r2SCAN+rVV10 gives the RbTiSe<sub>2</sub> (001) surface (space group #15) (5.5 Å film) a net magnetic moment of 0.25 μB per atom. HISS predicts that the (11-20) surface of Sr3SSe2 (space group P-3m1) (10.8 Å film) has a calculated smallest direct gap of 2.936 eV. PBEsol predicts that neutral Al on the Cu site (Al<sub>Cu</sub>) in CuAl<sub>4</sub> (space group #139) (25-atom cell, Al-rich) has a formation energy of 0.36 eV. r2SCAN predicts that cubic V<sub>4</sub>GaSe<sub>8</sub> has a lattice constant a of 10.20 Å, a density of 5.662 g/cm³, a mean distance to the nearest neighbour of 2.421 Å and a shortest distance between two atoms of 2.412 Å. Experimentally, it has a = 10.141 Å (cubic lacunar spinel, powder, 300 K, x-ray diffraction). PBEsol predicts that the (100) surface of IrO2 (space group P42/mnm) (11.2 Å film) has a surface energy of 2.27 J/m². r2SCAN gives the RhNbO<sub>4</sub> (001) surface (space group #13) (5.1 Å film) an ionization potential of 5.93 eV. r2SCAN predicts that Y<sub>3</sub>LuS<sub>3</sub>O<sub>4</sub> (space group #38) has a formation energy of -3.20 eV per atom. PBEsol gives neutral Li at an interstitial site (Li<sub>i</sub>) in CuCd<sub>6</sub>InO<sub>8</sub> (space group #111) (32-atom cell, from the pure elements) a formation energy of -1.87 eV. TPSS predicts that an Ir-on-vanadium substitution (Ir<sub>V</sub>) in barium orthovanadate (Ba<sub>3</sub>V<sub>2</sub>O<sub>8</sub>) (space group #166) (1 in 8) (remark: doubtful: it includes the strain energy of another functional's geometry) has a substitution energy of 8.58 eV. HSE06 gives Ga<sub>2</sub>AlAsTe<sub>3</sub> (space group #8) a lattice constant a of 13.75 Å, a lattice constant b of 4.122 Å, a lattice constant c of 7.208 Å, a density of 5.134 g/cm³, a mean distance to the nearest neighbour of 2.542 Å and a β of the conventional cell of 98.85 °. PBEsol gives Y<sub>5</sub>AgSeS<sub>3</sub> (space group #8) a density of states within about 0.4 eV of the Fermi level of 0.486 states/eV per atom and an energy of mixing from Y5AgSe4 and Y5AgS4 in the C2/m structure of 1.502 meV/atom. HSEsol gives ScPdCuSn (space group #216) a density of states within about 0.2 eV of the Fermi level of 0.261 states/eV per atom and a mean Fermi velocity of 6.425 10⁵ m/s. r2SCAN predicts that the (111) surface of Pd2P (space group Fm-3m) (16.3 Å film) has a mean distance to the nearest neighbour of 2.434 Å, a distance between the film's outermost nuclei of 14.33 Å and a shortest distance between two atoms of 2.398 Å. PBEsol gives Ba substituting for Rb (10-fold site) in Rb4SSe (space group R-3m) (1 in 16) (remark: doubtful) a net spin moment of the cell of 0.250 μB and a largest spin moment on one atom of 0.018 μB. TM predicts that a neutral Ir vacancy (V<sub>Ir</sub>) (site 1 of 3) in Sr<sub>2</sub>Ir<sub>4</sub>AlGe<sub>3</sub> (space group #115) (30-atom cell) has a density of states within about 0.4 eV of the Fermi level of 0.489 states/eV per atom. r2SCAN predicts that Pb<sub>2</sub>CN<sub>2</sub>Br<sub>2</sub> (space group #12) has a volume of 23.4 Å³ per atom. HSE06 gives an As-on-Pb substitution (As<sub>Pb</sub>) in inverse perovskite Ba<sub>3</sub>PbO (1 in 7) (remark: doubtful: it includes the strain energy of another functional's geometry) a substitution energy of -0.35 eV. WC predicts that BGe11N16 (space group P1) has a calculated widest gap near the Fermi level of 2.401 eV and a calculated gap between filled and empty levels of 0.000 eV. r2SCAN gives La<sub>4</sub>IrZn<sub>3</sub> (space group #69) a lattice constant a of 7.379 Å, a lattice constant b of 7.378 Å, a density of 7.721 g/cm³, a mean distance to the nearest neighbour of 3.176 Å and a mean distance from Ir to its 8 nearest neighbours of 3.159 Å. r2SCAN+D3(BJ) predicts that a sheet of alpha-TiCl3 (space group R-3) (1 layer) (remark: doubtful: the run may have ended in a false, metastable or unconverged electronic or spin state) has a density of states within about 0.2 eV of the Fermi level of 0.878 states/eV per atom and a spin polarisation near the Fermi level of 100 %. PBEsol predicts that Hf<sub>3</sub>Ru<sub>2</sub>Ir (space group #123) has a volume of 16.7 Å³ per atom. rev-vdW-DF2 gives a 2D slab of InAlS<sub>2</sub>Se (space group #36) (1 layer) a formation energy of -0.81 eV per atom. SevenNet-0 (machine-learned potential) predicts that CoPdNi<sub>2</sub>Si<sub>4</sub> (space group #6) has a formation energy of -0.52 eV per atom. SevenNet-0 (machine-learned potential) gives Sc<sub>4</sub>S<sub>5</sub>Se (space group #12) (remark: without LO-TO splitting) a highest zone-center phonon frequency of 315 cm⁻¹.